Q: What does HSE06+D3 give for orthorhombic AgNCO (#63) (at 8 GPa)?
A: The lattice constant a is 3.154 angstrom, the b lattice parameter is 11.11 angstrom, the lattice parameter c is 5.661 angstrom, the crystallographic density D<sub>x</sub> is 5.018 g/cc and the average nearest-neighbour interatomic distance is 1.426 angstrom.

Q: What does r2SCAN+D3(BJ) give for C11H6ClO3P (P-1) (at 3 GPa)?
A: The lattice constant a is 6.486 angstrom, the b lattice parameter is 8.034 angstrom, the lattice parameter c is 9.546 angstrom, the crystallographic density D<sub>x</sub> is 1.990 g/cc, the average nearest-neighbour interatomic distance is 1.245 angstrom and the smallest first-neighbour distance of oxygen is 1.201 angstrom.

Task: estimate the r2SCAN meta-GGA result for tetragonal V<sub>7</sub>Ir (#139).
Answer: lattice constant a 4.210 angstrom, lattice parameter c 11.92 angstrom, crystallographic density D<sub>x</sub> 8.630 g/cc and average nearest-neighbour interatomic distance 2.554 angstrom

Experimentally, SbNS2Cl6 (Immm) has a = 7.07, b = 7.976, c = 9.299 Å (diffraction, on the paper's own axes).
Task: estimate the HSE06+D3 result for SbNS2Cl6 (Immm).
Answer: lattice constant a 7.167 angstrom, b lattice parameter 8.039 angstrom, lattice parameter c 9.499 angstrom, crystallographic density D<sub>x</sub> 2.504 g/cc, average nearest-neighbour interatomic distance 2.106 angstrom and smallest first-neighbour distance of antimony 2.368 angstrom

Q: What does r2SCAN meta-GGA give for orthorhombic Ta<sub>7</sub>V (#47) (under biaxial strain of +1.6% in the (100) plane)?
A: The lattice constant a is 3.209 angstrom, the b lattice parameter is 4.720 angstrom, the lattice parameter c is 9.395 angstrom, the crystallographic density D<sub>x</sub> is 15.38 g/cc, the average nearest-neighbour interatomic distance is 2.802 angstrom and the smallest first-neighbour distance of vanadium is 2.741 angstrom.

Experimentally, unstrained ZnTe (F-43m) has a density of 5.636 g/cm³ (300 K). Experimentally, unstrained ZnTe (hexagonal high-temperature form, P63mc) has a = 4.31, c = 7.09 Å (high-temperature form, above 430 C).
Task: estimate the HSE06 hybrid DFT result for wurtzite ZnTe (#186) (under biaxial strain of +1.5% in the (11-20) plane).
Answer: lattice constant a 4.372 angstrom, lattice parameter c 7.235 angstrom, crystallographic density D<sub>x</sub> 5.420 g/cc, average nearest-neighbour interatomic distance 2.669 angstrom, smallest first-neighbour distance of tellurium 2.669 angstrom and largest Te–ligand distance in the first coordination shell 2.693 angstrom

As measured, S (Pnnm) has a = 4.725, b = 9.104, c = 14.532 Å (diffraction, on the paper's own axes). As measured, S (S12 (orthorhombic), Pnnm) at ambient pressure has a density of 2.036 g/cm³.
Q: What does r2SCAN+D3(BJ) give for cyclododecasulfur (S) (at 3 GPa)?
A: The lattice constant a is 4.273 angstrom, the b lattice parameter is 8.868 angstrom, the lattice parameter c is 13.81 angstrom, the crystallographic density D<sub>x</sub> is 2.441 g/cc, the average nearest-neighbour interatomic distance is 2.040 angstrom and the smallest first-neighbour distance of sulfur is 2.038 angstrom.

Q: What does r2SCAN meta-GGA give for orthorhombic SrCuInS<sub>3</sub> (#63) (uniaxial strain ε = -1.5% along [001])?
A: The lattice constant a is 3.895 angstrom, the b lattice parameter is 12.81 angstrom, the lattice parameter c is 9.963 angstrom, the crystallographic density D<sub>x</sub> is 4.841 g/cc, the average nearest-neighbour interatomic distance is 2.497 angstrom and the smallest first-neighbour distance of copper is 2.324 angstrom.

Q: What does r2SCAN meta-GGA give for Zr3NbMg2C2 (P3m1) (P3m1 order with 17% unlike pairs)?
A: The lattice constant a is 3.292 angstrom, the lattice parameter c is 15.61 angstrom, the crystallographic density D<sub>x</sub> is 4.979 g/cc and the average nearest-neighbour interatomic distance is 2.498 angstrom.

Q: What does DFT (PBEsol) give for orthorhombic IrNi<sub>4</sub> (#71)?
A: The lattice constant a is 2.557 angstrom, the b lattice parameter is 3.510 angstrom, the lattice parameter c is 12.51 angstrom, the crystallographic density D<sub>x</sub> is 12.64 g/cc and the average nearest-neighbour interatomic distance is 2.452 angstrom.

Q: What does r2SCAN meta-GGA give for orthorhombic AgCuAu<sub>2</sub>Sn<sub>2</sub> (#71) (uniaxial strain ε = +1% along [100])?
A: The lattice constant a is 4.074 angstrom, the b lattice parameter is 4.206 angstrom, the lattice parameter c is 13.50 angstrom, the crystallographic density D<sub>x</sub> is 11.53 g/cc, the average nearest-neighbour interatomic distance is 2.749 angstrom and the smallest first-neighbour distance of copper is 2.748 angstrom.

Q: What does r2SCAN meta-GGA give for orthorhombic TiNb<sub>5</sub>NiPt (#25) (under biaxial strain of +0.75% in the (100) plane)?
A: The lattice constant a is 5.072 angstrom, the b lattice parameter is 5.152 angstrom, the lattice parameter c is 5.125 angstrom, the crystallographic density D<sub>x</sub> is 9.499 g/cc, the average nearest-neighbour interatomic distance is 2.609 angstrom and the smallest first-neighbour distance of platinum is 2.822 angstrom.

Q: What does HSE06 hybrid DFT give for Mg3HgZnS5 (R3m)?
A: The lattice constant a is 4.005 angstrom, the lattice parameter c is 49.08 angstrom, the crystallographic density D<sub>x</sub> is 3.648 g/cc, the average nearest-neighbour interatomic distance is 2.431 angstrom, the smallest first-neighbour distance of magnesium is 2.440 angstrom and the largest Mg–ligand distance in the first coordination shell is 2.453 angstrom.

Task: estimate the DFT (PBEsol) result for orthorhombic Zr<sub>2</sub>TiBi (#63).
Answer: lattice constant a 3.905 angstrom, b lattice parameter 20.11 angstrom, lattice parameter c 4.431 angstrom, crystallographic density D<sub>x</sub> 8.385 g/cc, average nearest-neighbour interatomic distance 2.894 angstrom and smallest first-neighbour distance of zirconium 2.966 angstrom

Q: What does HSE06 hybrid DFT give for Al2GeS (I-42d) (at 4 GPa)?
A: The lattice constant a is 5.466 angstrom, the lattice parameter c is 11.13 angstrom, the crystallographic density D<sub>x</sub> is 3.170 g/cc, the average nearest-neighbour interatomic distance is 2.378 angstrom, the smallest first-neighbour distance of sulfur is 2.375 angstrom and the largest S–ligand distance in the first coordination shell is 2.375 angstrom.

Q: What does r2SCAN meta-GGA give for tetragonal HfTiPt<sub>9</sub>In (#139) (at 8 GPa)?
A: The lattice constant a is 5.577 angstrom, the lattice parameter c is 23.64 angstrom, the crystallographic density D<sub>x</sub> is 18.95 g/cc, the average nearest-neighbour interatomic distance is 2.739 angstrom, the smallest first-neighbour distance of titanium is 2.703 angstrom and the largest Ti–ligand distance in the first coordination shell is 2.801 angstrom.

Q: What does HSE06 hybrid DFT give for tetragonal GaBN<sub>2</sub> (#115)?
A: The lattice constant a is 2.815 angstrom, the lattice parameter c is 4.209 angstrom, the crystallographic density D<sub>x</sub> is 5.402 g/cc, the average nearest-neighbour interatomic distance is 1.703 angstrom, the smallest first-neighbour distance of nitrogen is 1.640 angstrom and the largest N–ligand distance in the first coordination shell is 1.640 angstrom.

Q: What does DFT (PBEsol) give for trigonal SrHfP<sub>2</sub>O<sub>8</sub> (#147)?
A: The lattice constant a is 5.223 angstrom, the lattice parameter c is 7.019 angstrom, the crystallographic density D<sub>x</sub> is 4.566 g/cc and the average nearest-neighbour interatomic distance is 1.675 angstrom.

Q: What does r2SCAN+D3(BJ) give for Sn2S3Se (C2/m) (-1% biaxial strain in the (001) plane)?
A: The lattice constant a is 15.98 angstrom, the b lattice parameter is 3.667 angstrom, the lattice parameter c is 12.46 angstrom, the crystallographic density D<sub>x</sub> is 4.780 g/cc, the average nearest-neighbour interatomic distance is 2.576 angstrom and the smallest first-neighbour distance of tin is 2.549 angstrom.

Q: What does DFT (PBEsol) give for Co6SiSb (P4/mmm) (-2.25% uniaxial strain along [001])?
A: The lattice constant a is 3.588 angstrom, the lattice parameter c is 6.870 angstrom, the crystallographic density D<sub>x</sub> is 9.451 g/cc, the average nearest-neighbour interatomic distance is 2.425 angstrom, the smallest first-neighbour distance of silicon is 2.388 angstrom and the largest Si–ligand distance in the first coordination shell is 2.537 angstrom.

Task: estimate the rev-vdW-DF2 result for monoclinic FeTaTe<sub>3</sub> (#11) (nonmagnetic calculation).
Answer: lattice constant a 7.434 angstrom, b lattice parameter 3.547 angstrom, lattice parameter c 10.12 angstrom, crystallographic density D<sub>x</sub> 8.202 g/cc and average nearest-neighbour interatomic distance 2.624 angstrom

In experiments on VMoO5 (P4/n), a = 6.608, c = 4.265 Å.
Q: What does r2SCAN meta-GGA give for tetragonal VMoO<sub>5</sub> (#85)?
A: The lattice constant a is 6.589 angstrom, the lattice parameter c is 4.243 angstrom, the crystallographic density D<sub>x</sub> is 4.091 g/cc and the average nearest-neighbour interatomic distance is 1.724 angstrom.

Q: What does r2SCAN meta-GGA give for monoclinic InGa<sub>4</sub>As<sub>4</sub>Sb (#8)?
A: The lattice constant a is 13.73 angstrom, the b lattice parameter is 4.137 angstrom, the lattice parameter c is 10.14 angstrom, the crystallographic density D<sub>x</sub> is 5.407 g/cc, the average nearest-neighbour interatomic distance is 2.488 angstrom and the β (conventional cell) is 119.6 deg.

Measurements on Ti (P63/mmc) find a = 2.95 Å (α, 298 K) and a density of 4.507 g/cm³ (hexagonal, 298 K).
Task: estimate the r2SCAN meta-GGA result for alpha-Ti (P63/mmc).
Answer: lattice constant a 2.935 angstrom, lattice parameter c 4.641 angstrom, crystallographic density D<sub>x</sub> 4.593 g/cc, average nearest-neighbour interatomic distance 2.873 angstrom, smallest first-neighbour distance of titanium 2.873 angstrom and largest Ti–ligand distance in the first coordination shell 2.935 angstrom

Task: estimate the HSE06 hybrid DFT result for Cs6TeSO8F2 (F-43m) (+3% biaxial strain in the (111) plane).
Answer: lattice constant a 12.37 angstrom, crystallographic density D<sub>x</sub> 3.952 g/cc, average nearest-neighbour interatomic distance 2.260 angstrom, smallest first-neighbour distance of sulfur 1.479 angstrom, largest S–ligand distance in the first coordination shell 1.479 angstrom and out-of-plane strain ε<sub>⊥</sub> for the (111) orientation -2.273 %

Task: estimate the r2SCAN meta-GGA result for trigonal CoAuCu<sub>4</sub>Sn<sub>6</sub> (#164).
Answer: lattice constant a 4.114 angstrom, lattice parameter c 15.47 angstrom, crystallographic density D<sub>x</sub> 8.953 g/cc and average nearest-neighbour interatomic distance 2.598 angstrom

Q: What does DFT (PBEsol) give for Fe8Al2Si (C2/m) (no spin)?
A: The lattice constant a is 11.40 angstrom, the b lattice parameter is 3.921 angstrom, the lattice parameter c is 6.065 angstrom, the crystallographic density D<sub>x</sub> is 7.560 g/cc and the average nearest-neighbour interatomic distance is 2.303 angstrom.

Q: What does r2SCAN+D3(BJ) give for V2ReS6 (Cm) (uniaxially strained by +0.75% along [010])?
A: The lattice constant a is 5.418 angstrom, the b lattice parameter is 9.473 angstrom, the lattice parameter c is 6.203 angstrom, the crystallographic density D<sub>x</sub> is 5.242 g/cc, the average nearest-neighbour interatomic distance is 2.336 angstrom and the smallest first-neighbour distance of vanadium is 2.332 angstrom.

Experiment gives K2O (cubic, Fm-3m) a density of 2.32 g/cm³ (293 K, listed as specific gravity).
Task: estimate the DFT (PBEsol) result for K2O (Pnma).
Answer: lattice constant a 6.799 angstrom, b lattice parameter 4.295 angstrom, lattice parameter c 8.128 angstrom, crystallographic density D<sub>x</sub> 2.636 g/cc and average nearest-neighbour interatomic distance 2.647 angstrom

Task: estimate the r2SCAN meta-GGA result for tetragonal Ti<sub>6</sub>ZnSn (#123).
Answer: lattice constant a 4.062 angstrom, lattice parameter c 16.46 angstrom, crystallographic density D<sub>x</sub> 5.761 g/cc, average nearest-neighbour interatomic distance 2.845 angstrom, smallest first-neighbour distance of zinc 2.831 angstrom and largest Zn–ligand distance in the first coordination shell 2.872 angstrom

Task: estimate the DFT (PBEsol) result for Co8Pt (I4/mmm) (+1% uniaxial strain along [110]).
Answer: lattice constant a 7.508 angstrom, lattice parameter c 3.514 angstrom, crystallographic density D<sub>x</sub> 11.18 g/cc, average nearest-neighbour interatomic distance 2.417 angstrom, smallest first-neighbour distance of platinum 2.539 angstrom and largest Pt–ligand distance in the first coordination shell 2.553 angstrom

Measurements on SnS2 (P63mc) find a = 3.65, c = 11.8 Å (berndtite-4H). Measurements on SnS2 (α) find a density of 4.5 g/cm³.
Task: estimate the HSE06+D3 result for 4H-SnS<sub>2</sub> (#186).
Answer: lattice constant a 3.649 angstrom, lattice parameter c 12.17 angstrom, crystallographic density D<sub>x</sub> 4.326 g/cc, average nearest-neighbour interatomic distance 2.557 angstrom, smallest first-neighbour distance of tin 2.557 angstrom and largest Sn–ligand distance in the first coordination shell 2.557 angstrom